Computed values

- ordered Sc0.375Ga0.375Al0.25N (Cmm2), neutral gallium vacancy (VGa) (site 2 of 2), 32-atom supercell, referenced to the pure elements: LDA (remark: doubtful: it includes the strain energy of another functional's geometry) formation energy 7.73 eV
- SnSb2Te4 (R-3m), substitutional sodium impurity at the tin site (NaSn), 1 in every 4 substituted: r²SCAN calculated widest gap near the Fermi level 0.547 eV, calculated gap between filled and empty levels 0.000 eV
- SrRuCuO5 (C2/c), neutral Sr vacancy, 32-atom cell: HSE06 density of states within about 0.4 eV of the Fermi level 0.341 states/eV per atom
- Pd4Au5 (I4/mmm): r2SCAN+D3(BJ)-ATM density of states within about 0.2 eV of the Fermi level 0.462 states/eV per atom
- D03 Fe3Co: LDA magnetic moment 2.17 μB/atom [experimental value: Fe0.75Co0.25 (alloy, Im-3m): saturation moment per atom = 2.45 μB (magnetization)]
- Pd3AuSn (C2/c), (001) facet, 6.9 Å slab: PBEsol surface energy 1.23 J/m2
- Sc4SiPS2, thin film exposing the (100) face, ~10 Å thick, outermost Sc replaced by In: PBEsol work function 4.16 eV
- AuCu7 (Fm-3m), neutral gold vacancy (VAu), Cu-rich environment, 32 atoms per supercell: r²SCAN formation energy 1.39 eV